Simulation summary

crystal & space group & system & observed & functional & remark & result \\
\hline
LaAu₂ & - & thin film exposing the (110) face, about 8 Å thick, with Pd for the outermost Au & - & DFT (PBE) & - & D(E) averaged from about 0.2 eV below to about 0.2 eV above E_F 0.609 states/eV per atom \\
MnZnS2 & P3m1 & Sn substituting for Mn, 1 in 9 & - & DFT (PBEsol) & not the ground state & lattice parameter a 3.859 Å; cell parameter along the c axis 6.406 Å; average of the 4 shortest interatomic distances from the doping site 2.694 Å; ΔV/V (per-atom volumes) 1.908 % \\
TiNiSi₂ & Pmmn, No. 59 & neutral antisite Ti on the Ni sublattice, 32-atom cell, from the pure elements & - & DFT (PBE) & doubtful: it includes the strain energy of another functional's geometry & energy of formation 0.66 eV \\
ordered W₀.₅Mo₀.₅S₁.₅Se₀.₅ & Cm, No. 8 & two-dimensional structure, 2 layers & - & r2SCAN meta-GGA & doubtful & electron effective mass 0.80 m_e \\
Hf₂Zr₃Pb & P6̄m2, No. 187 & - & - & SCAN & - & D(E) averaged from about 0.4 eV below to about 0.4 eV above E_F 0.790 states/eV per atom \\
B11 TiCu & - & - & a = 3.12, c = 5.9 Å (γ, B11) & DFT (PBE) & - & lattice parameter a 3.127 Å; cell parameter along the c axis 5.925 Å \\
ZnSiPAs(112̄0) slab & R3m, No. 160 & 7.8 Å film & - & DFT (PBEsol) & - & ionization potential 4.99 eV \\
CdCl₂ & - & Br substitutional on Cl in a sheet, 1 in 24 & - & TPSS & - & ionization potential 7.98 eV \\
BeTiNi₂ & P4/mmm, No. 123 & neutral antisite Be on the Ni sublattice, 32-atom cell & - & DFT (PBEsol) & - & D(E) averaged from about 0.4 eV below to about 0.4 eV above E_F 0.686 states/eV per atom \\
stishovite (SiO2) & P42/mnm & (100) surface, 8.5 Å film & SiO2 (phase not stated): mean surface energy 0.2577 J/m² (powder, filler surface in air, sum of dispersion and polar components, gravimetric wetting measurement) & non-SCC DFTB (tight binding) & - & surface energy per unit area 0.87 J m-2 \\
IrCo₃Ru₂(101̄0) slab & P3̄m1, No. 164 & 6.8 Å film & - & DFT (PBEsol) & - & D(E) averaged from about 0.2 eV below to about 0.2 eV above E_F 1.390 states/eV per atom; spin polarization ratio near the Fermi energy -31.40 %; maximum local spin moment 1.768 μB \\
ordered Hf₀.₅Ti₀.₅Si(1 0 0) slab & Pmn2₁, No. 31 & 3.7 Å film & - & DFT (PBE) & - & work function 4.14 eV \\
ordered SrZr₀.₅Ti₀.₅O₃ & P4/mmm, No. 123 & - & - & DFT (PBE) & - & formation energy -3.16 eV/atom \\
GaAlNP(112̄0) slab & P3m1, No. 156 & 3.5 Å film & - & DFT (PBEsol) & - & E_vac − E_CBM 3.19 eV \\
MgHf₂O₅(0 0 1) slab & Cmcm, No. 63 & 10.5 Å film & - & PW91 & - & E_vac − E_CBM 1.96 eV \\
MgSiP₂(0 1 0) slab & Pna2₁, No. 33 & 12.1 Å film & bulk MgSiP2 (chalcopyrite, I-42d): band gap 2.34 eV (UV-vis-NIR transmittance) & HSE06 hybrid DFT & - & computed minimum direct energy gap 2.530 eV \\
TiNb₂TaAl₈ & Cm, No. 8 & - & - & DFT (PBE) & - & D(E) averaged from about 0.4 eV below to about 0.4 eV above E_F 0.436 states/eV per atom \\
ordered InSe₀.₇₅S₀.₂₅ & P3m1, No. 156 & neutral Se self-interstitial, 32-atom cell, from the pure elements & - & DFT (PBEsol) & doubtful: it includes the strain energy of another functional's geometry & energy of formation 1.73 eV \\
KPt₂Se₃ & R3̄m, No. 166 & Cu substitutional on Pt (6-fold site), 1 in 8 & - & PET-OMat-S (machine-learned potential) & - & energy of substitution 1.64 eV \\
HfSnS₄ & P2/m, No. 10 & two-dimensional structure, 1 layer & - & HSE06 hybrid DFT & - & E_vac − E_CBM 6.03 eV \\
YAlN₂(112̄0) slab & R3̄m, No. 166 & 6.4 Å film & - & DFT (PBEsol) & - & ionization potential 3.30 eV \\
SnGe₂Se₃(0 1 0) slab & Cm, No. 8 & 4.0 Å film & - & DFT-LDA & doubtful: it includes the strain energy of another functional's geometry & surface energy per unit area 0.32 J m-2 \\
ordered Ta₀.₅Nb₀.₅SSe & P6̄m2, No. 187 & Sc substitutional on Nb, 1 in 4 & - & PBE+D3(BJ) & - & lattice parameter a 3.392 Å; cell parameter along the c axis 12.24 Å; average of the 6 shortest interatomic distances from the doping site 2.555 Å; ΔV/V (per-atom volumes) 1.526 % \\
ordered SnS₁.₅Se₀.₅ & Ima2, No. 46 & Sb substitutional on Se, 1 in 4 & - & DFT-LDA & - & computed E_gap (HOMO-LUMO) 0.000 eV \\